{"formula": "orthorhombic Cr2O(PO4)", "sg": "Pnma", "xc": "r2SCAN+U", "average sound velocity vm [km/s]": 4.84, "maximum sound velocity over all directions [km/s]": 9.06, "lowest elastic wave velocity along any direction [km/s]": 3.62, "longitudinal acoustic impedance of the polycrystalline aggregate [MRayl]": 32.7, "Cahill minimum thermal conductivity κ_min at 300 K [W/m·K]": 1.42}
{"formula": "triclinic RuSi4P4", "sg": "P1", "xc": "r²SCAN", "average sound velocity vm [km/s]": 5.57, "maximum sound velocity over all directions [km/s]": 9.25, "lowest elastic wave velocity along any direction [km/s]": 4.24, "longitudinal acoustic impedance of the polycrystalline aggregate [MRayl]": 30.8, "Cahill minimum thermal conductivity κ_min at 300 K [W/m·K]": 1.22}
{"formula": "orthorhombic Li2Si2O5", "sg": "Ccc2", "xc": "r²SCAN", "average sound velocity vm [km/s]": 5.11, "maximum sound velocity over all directions [km/s]": 8.54, "lowest elastic wave velocity along any direction [km/s]": 4.03, "longitudinal acoustic impedance of the polycrystalline aggregate [MRayl]": 19.3, "Cahill minimum thermal conductivity κ_min at 300 K [W/m·K]": 1.43}
{"formula": "rocksalt PbSe", "xc": "r²SCAN", "average sound velocity vm [km/s]": 2.05, "maximum sound velocity over all directions [km/s]": 3.99, "lowest elastic wave velocity along any direction [km/s]": 1.51, "longitudinal acoustic impedance of the polycrystalline aggregate [MRayl]": 27.1, "Cahill minimum thermal conductivity κ_min at 300 K [W/m·K]": 0.41, "measured": "mean speed of sound = 1.805 km/s (polycrystal, 295 K, ultrasonic pulse-echo)"}
{"formula": "wurtz-kesterite Ag2ZnSiS4", "xc": "r²SCAN", "average sound velocity vm [km/s]": 2.43, "maximum sound velocity over all directions [km/s]": 5.17, "lowest elastic wave velocity along any direction [km/s]": 1.97, "longitudinal acoustic impedance of the polycrystalline aggregate [MRayl]": 20.3, "Cahill minimum thermal conductivity κ_min at 300 K [W/m·K]": 0.62}
{"formula": "Ge3Sb4O12", "sg": "I-43d", "xc": "r²SCAN", "average sound velocity vm [km/s]": 2.97, "maximum sound velocity over all directions [km/s]": 4.21, "lowest elastic wave velocity along any direction [km/s]": 2.58, "longitudinal acoustic impedance of the polycrystalline aggregate [MRayl]": 20.9, "Cahill minimum thermal conductivity κ_min at 300 K [W/m·K]": 0.80}
{"formula": "stannite-type Cu2ZnGeS4", "xc": "r²SCAN", "average sound velocity vm [km/s]": 3.21, "maximum sound velocity over all directions [km/s]": 5.87, "lowest elastic wave velocity along any direction [km/s]": 2.25, "longitudinal acoustic impedance of the polycrystalline aggregate [MRayl]": 24.2, "Cahill minimum thermal conductivity κ_min at 300 K [W/m·K]": 0.81}
{"formula": "La4Ga6O15", "sg": "Ima2", "xc": "r²SCAN", "average sound velocity vm [km/s]": 3.26, "maximum sound velocity over all directions [km/s]": 6.14, "lowest elastic wave velocity along any direction [km/s]": 2.49, "longitudinal acoustic impedance of the polycrystalline aggregate [MRayl]": 34.3, "Cahill minimum thermal conductivity κ_min at 300 K [W/m·K]": 0.99}
{"formula": "orthorhombic Cd2BeO3", "sg": "Cmc2_1", "xc": "r²SCAN", "average sound velocity vm [km/s]": 2.87, "maximum sound velocity over all directions [km/s]": 5.70, "lowest elastic wave velocity along any direction [km/s]": 2.22, "longitudinal acoustic impedance of the polycrystalline aggregate [MRayl]": 35.5, "Cahill minimum thermal conductivity κ_min at 300 K [W/m·K]": 0.98}
{"formula": "orthorhombic Cd2ZnS3", "sg": "Cmc2_1", "xc": "r²SCAN", "average sound velocity vm [km/s]": 2.43, "maximum sound velocity over all directions [km/s]": 4.83, "lowest elastic wave velocity along any direction [km/s]": 2.01, "longitudinal acoustic impedance of the polycrystalline aggregate [MRayl]": 20.9, "Cahill minimum thermal conductivity κ_min at 300 K [W/m·K]": 0.57}
{"formula": "orthorhombic SrCaMgP2", "sg": "Cmc2_1", "xc": "r2SCAN+rVV10", "average sound velocity vm [km/s]": 3.77, "maximum sound velocity over all directions [km/s]": 6.56, "lowest elastic wave velocity along any direction [km/s]": 2.58, "longitudinal acoustic impedance of the polycrystalline aggregate [MRayl]": 16.7, "Cahill minimum thermal conductivity κ_min at 300 K [W/m·K]": 0.76}
{"formula": "cubic Be4WO7", "sg": "F-43m", "xc": "r²SCAN", "average sound velocity vm [km/s]": 5.37, "maximum sound velocity over all directions [km/s]": 8.96, "lowest elastic wave velocity along any direction [km/s]": 4.22, "longitudinal acoustic impedance of the polycrystalline aggregate [MRayl]": 43.3, "Cahill minimum thermal conductivity κ_min at 300 K [W/m·K]": 1.62}
{"formula": "In4Se3", "sg": "Pnnm", "xc": "r²SCAN", "average sound velocity vm [km/s]": 1.85, "maximum sound velocity over all directions [km/s]": 3.35, "lowest elastic wave velocity along any direction [km/s]": 1.24, "longitudinal acoustic impedance of the polycrystalline aggregate [MRayl]": 16.9, "Cahill minimum thermal conductivity κ_min at 300 K [W/m·K]": 0.37, "measured": "mean speed of sound = 2.01 km/s (ultrasonic pulse-echo)"}
{"formula": "rhombohedral Ca4HfO6", "sg": "R-3c", "xc": "r²SCAN", "average sound velocity vm [km/s]": 3.37, "maximum sound velocity over all directions [km/s]": 7.56, "lowest elastic wave velocity along any direction [km/s]": 2.29, "longitudinal acoustic impedance of the polycrystalline aggregate [MRayl]": 27.9, "Cahill minimum thermal conductivity κ_min at 300 K [W/m·K]": 1.02}
{"formula": "orthorhombic K2SiN2", "sg": "Ibam", "xc": "r²SCAN", "average sound velocity vm [km/s]": 2.70, "maximum sound velocity over all directions [km/s]": 9.45, "lowest elastic wave velocity along any direction [km/s]": 1.47, "longitudinal acoustic impedance of the polycrystalline aggregate [MRayl]": 14.3, "Cahill minimum thermal conductivity κ_min at 300 K [W/m·K]": 0.84}
{"formula": "Zn2SiO4-III", "xc": "r²SCAN", "average sound velocity vm [km/s]": 3.35, "maximum sound velocity over all directions [km/s]": 6.01, "lowest elastic wave velocity along any direction [km/s]": 2.57, "longitudinal acoustic impedance of the polycrystalline aggregate [MRayl]": 24.3, "Cahill minimum thermal conductivity κ_min at 300 K [W/m·K]": 1.05}
{"formula": "Sc3CrO6", "sg": "R-3", "xc": "r²SCAN", "average sound velocity vm [km/s]": 5.10, "maximum sound velocity over all directions [km/s]": 9.00, "lowest elastic wave velocity along any direction [km/s]": 4.13, "longitudinal acoustic impedance of the polycrystalline aggregate [MRayl]": 35.7, "Cahill minimum thermal conductivity κ_min at 300 K [W/m·K]": 1.43}
{"formula": "tetragonal KAuSe2", "sg": "P4/mbm", "xc": "r²SCAN", "average sound velocity vm [km/s]": 1.52, "maximum sound velocity over all directions [km/s]": 4.10, "lowest elastic wave velocity along any direction [km/s]": 1.16, "longitudinal acoustic impedance of the polycrystalline aggregate [MRayl]": 15.5, "Cahill minimum thermal conductivity κ_min at 300 K [W/m·K]": 0.33}
{"formula": "monoclinic Mn2VO5", "sg": "C2/c", "xc": "r2SCAN+U", "average sound velocity vm [km/s]": 4.09, "maximum sound velocity over all directions [km/s]": 7.68, "lowest elastic wave velocity along any direction [km/s]": 3.39, "longitudinal acoustic impedance of the polycrystalline aggregate [MRayl]": 27.5, "Cahill minimum thermal conductivity κ_min at 300 K [W/m·K]": 1.21}
{"formula": "MgSnO3", "sg": "R3c", "xc": "r²SCAN", "average sound velocity vm [km/s]": 4.63, "maximum sound velocity over all directions [km/s]": 7.44, "lowest elastic wave velocity along any direction [km/s]": 4.10, "longitudinal acoustic impedance of the polycrystalline aggregate [MRayl]": 41.9, "Cahill minimum thermal conductivity κ_min at 300 K [W/m·K]": 1.36}
{"formula": "MgAl2O4 spinel", "sg": "Fd-3m", "xc": "r²SCAN", "average sound velocity vm [km/s]": 5.99, "maximum sound velocity over all directions [km/s]": 10.65, "lowest elastic wave velocity along any direction [km/s]": 4.16, "longitudinal acoustic impedance of the polycrystalline aggregate [MRayl]": 35.0, "Cahill minimum thermal conductivity κ_min at 300 K [W/m·K]": 1.66}
{"formula": "K2V3O8 fresnoite", "xc": "r2SCAN+U", "average sound velocity vm [km/s]": 2.61, "maximum sound velocity over all directions [km/s]": 6.81, "lowest elastic wave velocity along any direction [km/s]": 1.79, "longitudinal acoustic impedance of the polycrystalline aggregate [MRayl]": 13.9, "Cahill minimum thermal conductivity κ_min at 300 K [W/m·K]": 0.80}
{"formula": "chalcopyrite MgSiAs2", "sg": "I-42d", "xc": "r²SCAN", "average sound velocity vm [km/s]": 3.31, "maximum sound velocity over all directions [km/s]": 5.90, "lowest elastic wave velocity along any direction [km/s]": 2.23, "longitudinal acoustic impedance of the polycrystalline aggregate [MRayl]": 19.8, "Cahill minimum thermal conductivity κ_min at 300 K [W/m·K]": 0.71}
{"formula": "BeSiBiP", "sg": "Cc", "xc": "r²SCAN", "average sound velocity vm [km/s]": 3.40, "maximum sound velocity over all directions [km/s]": 5.42, "lowest elastic wave velocity along any direction [km/s]": 2.62, "longitudinal acoustic impedance of the polycrystalline aggregate [MRayl]": 27.6, "Cahill minimum thermal conductivity κ_min at 300 K [W/m·K]": 0.75}